DFT results

According to PET-OMAD-S (machine-learned potential), a (100)-oriented In₂AlSb₃ surface (#119) (d_slab = 4.6 Å) has a surface energy of 0.43 J/m². According to HSE06@PBE, the neutral S self-interstitial in RbLuS₂ (#166) (supercell of 28 atoms) has a calculated widest gap near the Fermi level of 3.379 eV and a calculated gap between filled and empty levels of 3.379 eV. As measured, RbLuS2 (R-3m) has a band gap of 4.0 eV (doped, band edge in photoluminescence excitation). At the DFT (PBE) level, a (010)-oriented ordered Zr₀.₅Ti₀.₅Si surface (#11) (d_slab = 3.7 Å) shows a work function of 4.17 eV. According to r2SCAN meta-GGA, a neutral Ti-on-Ru antisite defect in B2 TiRu (Ru-rich limit, 32-atom supercell) has a defect formation energy of 3.92 eV. At the r2SCAN+D3(BJ) level, BeSiP2 (R3m) shows a calculated band gap of 0.44 eV. At the rSCAN level, a (010)-oriented ordered Cd₀.₇₅Zn₀.₂₅Se surface (#8) (d_slab = 10.5 Å) (remark: doubtful: it includes the strain energy of another functional's geometry) shows a surface energy of 0.31 J/m². At the PET-OMat-S+D3(BJ) (machine-learned potential) level, a neutral S-site vacancy (3-fold site) in Sb₂S₃ (#166) (biaxially strained by -0.5% in the (0001) plane, supercell of 35 atoms, antimony-rich) shows a defect formation energy of 1.03 eV. According to DFT (PBEsol), a (112̄0)-oriented ordered In₀.₂₅Ga₀.₅Sc₀.₂₅N surface (#156) (d_slab = 8.4 Å) has a calculated smallest direct gap of 1.355 eV. According to r2SCAN+D3(BJ), WReS4 (C2/m) has an energy of formation of -0.69 eV per atom. At the DFT-LDA level, a (112̄0)-oriented In₃P₂As surface (#156) (d_slab = 4.2 Å) shows an electron affinity of 3.81 eV. According to PBE+D3(BJ), a Cr atom occupying a vanadium lattice site in WVS₂Te₂ (#187) (1 of 4 replaced) has a substitution energy of 0.48 eV. According to DFT (PBE), a neutral Ta interstitial in Hf2ZrTaO8 (Amm2) (24-atom cell, from the pure elements) (remark: doubtful: it includes the strain energy of another functional's geometry) has a defect formation energy of 5.40 eV. According to DFT (PBEsol), a neutral Al vacancy (site 3 of 6) in Ti2NbMoAl12 (Pmmm) (32-atom cell) has a density of states within about 0.4 eV of the Fermi level of 0.399 states/eV per atom. According to PBEsol+D3, a 2D form of brucite (MgH₂O₂) (2 ML) has a mean electron mass of 0.56 electron masses. At the DFT (PBE) level, FeSi-type CoSi (remark: doubtful: it includes the strain energy of another functional's geometry) shows an energy of formation of -0.61 eV per atom. Experiment gives CoSi (P213) a formation enthalpy of -95.9 kJ/mol (298 K). At the DFT (PBEsol) level, a (001)-oriented gamma-SnF₂ surface (#92) (d_slab = 6.2 Å) shows a mean distance to the nearest neighbour of 2.129 Å, a distance between the film's outermost nuclei of 4.311 Å and a shortest distance between two atoms of 2.060 Å. At the MACE-MPA-0 (machine-learned potential) level, NiAs-type NiSe shows an energy of formation of -0.24 eV per atom. As measured, NiSe (phase not stated) has a formation enthalpy of -14.1 kcal/mol (298 K). At the vdW-DF-cx level, a (001)-oriented rock-salt PbTe surface (#225) (d_slab = 12.9 Å) (remark: doubtful: it includes the strain energy of another functional's geometry) shows a surface energy of 0.35 J/m². At the DFT-LDA level, a Ga atom occupying a Sn lattice site in SnGe₄C (#156) (1 of 4 replaced) shows a density of states within about 0.4 eV of the Fermi level of 0.146 states/eV per atom. At the HSE06@PBE level, the (11-20) surface of CsKBr2 (R-3m) (7.4 Å film) shows a calculated smallest direct gap of 4.622 eV. At the MACE-MPA-0 (machine-learned potential) level, MgCd2ZnO4 (P3m1) shows an elastic constant C44 of 19.75 GPa. According to r2SCAN meta-GGA, TiIrSi₂ (#26) has a density of states within about 0.2 eV of the Fermi level of 0.558 states/eV per atom. At the revPBE level, the (100) surface of GaAl2As3 (I-4m2) (6.1 Å film) (remark: doubtful: it includes the strain energy of another functional's geometry) shows a surface energy of 0.66 J/m². According to PBE+D3(BJ), a 2D form of tetragonal FeTe (4 ML) has a net moment of 1.00 μB per atom. According to DFT (PBE), SnGe₄Si₄C₃ (#8) has a mean distance from Ge to its nearest neighbour of 2.116 Å and a mean distance from Sn to its nearest neighbour of 2.192 Å. According to PBE+D3(BJ), a 2D form of VNbSe₄ (#10) (2 ML) has a net moment of 0.19 μB per atom. According to DFT (PBEsol), the (11-20) surface of La2YLuO6 (P3m1) (7.5 Å film) has an ionization potential of 4.20 eV. At the DFT-LDA level, ordered In₀.₅GaAl₀.₅O₃ (#146) shows a mean electron mass of 0.27 electron masses. According to DFT (PBEsol), a Mo atom occupying a Zr lattice site in Hf₂ZrCN₂ (#139) (1 of 5 replaced) has a lattice constant a of 3.199 Å, a lattice constant c of 13.69 Å, a mean distance from the doped site to its 6 nearest neighbours of 2.260 Å and a change in volume per atom of -1.429 %. At the r2SCAN meta-GGA level, H substituting for O (site 2 of 3) in MoO3-II (P21/m) (1 in 24) (remark: doubtful: the moment doesn't fit the electron count, so bands are partly filled on this k-mesh) shows a net spin moment of the cell of 0.556 μB and a largest spin moment on one atom of 0.068 μB. At the PBE+D3(BJ) level, a (112̄0)-oriented ordered AlAs₀.₂Sb₀.₈ surface (#160) (d_slab = 8.6 Å) shows an electron affinity of 4.01 eV. At the DFT (PBEsol) level, ordered Na₅InSe₁.₅S₂.₅ (#1) shows a volume of 24.1 Å³ per atom.